Computed values

1. CaFeSi2O6 [C2/c, #15]: r²SCAN+U isotropic shear modulus 51.0 GPa, isotropic Young's modulus 134 GPa, isotropic Poisson's ratio 0.309, elastic constant C11 213 GPa, elastic constant C12 88.0 GPa, elastic constant C13 66.1 GPa [lab value: shear modulus = 61.8 GPa (Brillouin scattering)]